cubic perovskite potassium manganese fluoride | PBE+D3 | computed bandgap: 2.48 eV
rhombohedral cesium germanium iodide, lattice parameters and atomic positions from r2SCAN+rVV10 | G0W0 from PBE | computed bandgap: 1.29 eV; vs observed: band gap = 1.6 eV
Cs2CO3 in P21/c | HSE06+D3 | computed bandgap: 5.22 eV
HgIn2Te4 in I-42m, on the r2SCAN+rVV10 structure | G0W0 from r²SCAN, plus r²SCAN's shift by spin-orbit coupling | computed bandgap: 1.09 eV; vs observed: band gap = 0.9 eV (defect stannite, single crystal, 300 K, direct, E perpendicular to c, electroreflectance)
fluorite-type mercuric fluoride | r²SCANh | computed bandgap: 2.49 eV
Rb3Sb2Br9 in P-3m1, No. 164 | r²SCAN+rVV10, corrected for spin-orbit coupling | computed bandgap: 1.86 eV; vs observed: optical gap = 2.48 eV (at an unstated temperature)
Cd4P2I3 in Pbca, No. 61, lattice parameters and atomic positions from r2SCAN+rVV10 | HSE06 with spin-orbit coupling | computed bandgap: 2.33 eV
pyrite-type platinum diantimonide | HSE06+D3 | computed bandgap: 0.17 eV; vs observed: band gap = 0.11 eV (single crystal, thermal gap, from intrinsic region 120-300 K, resistivity vs temperature)
Rb4GeP4S12 in C2/c, No. 15, lattice parameters and atomic positions from r2SCAN+rVV10 | G0W0 from PBE | computed bandgap: 3.77 eV; vs observed: Rb4GeP4S12 (monoclinic): band gap = 3.0 eV
LuPrSe3 in Cmcm, No. 63 | r²SCANh (remark: 4f levels left out) | computed bandgap: 1.25 eV; vs observed: band gap = 1.56 eV (powder, diffuse reflectance)
RbSc(SeO3)2 in P63mc | HSEsol | computed bandgap: 5.98 eV; vs observed: optical gap = 4.9 eV (298 K, UV-vis diffuse reflectance)
neodymium ditelluride in P4/nmm, No. 129, lattice parameters and atomic positions from r2SCAN+rVV10 | HISS (remark: 4f levels left out) | computed bandgap: 0.00 eV; vs observed: band gap = 0.48 eV
Eu3Sb4S9 in Pnma, No. 62 | HSE06+D3 | computed bandgap: 0.71 eV
rhombohedral potassium iodate | HSE06+D3 | computed bandgap: 3.60 eV; vs observed: KIO3 (P1): optical gap = 4.02 eV (single crystal, 298 K, optical absorption edge)
Er2CdS4 in Fd-3m, on the r2SCAN structure | an optimally tuned hybrid (remark: 4f levels left out) | computed bandgap: 2.74 eV; vs observed: optical gap = 1.8 eV (spinel, approximate, optical absorption)
Ru4CeP12 in Im-3, No. 204, single point on the r2SCAN geometry | B3LYP | computed bandgap: 0.63 eV; vs observed: optical gap = 0.2 eV (filled skutterudite, optical)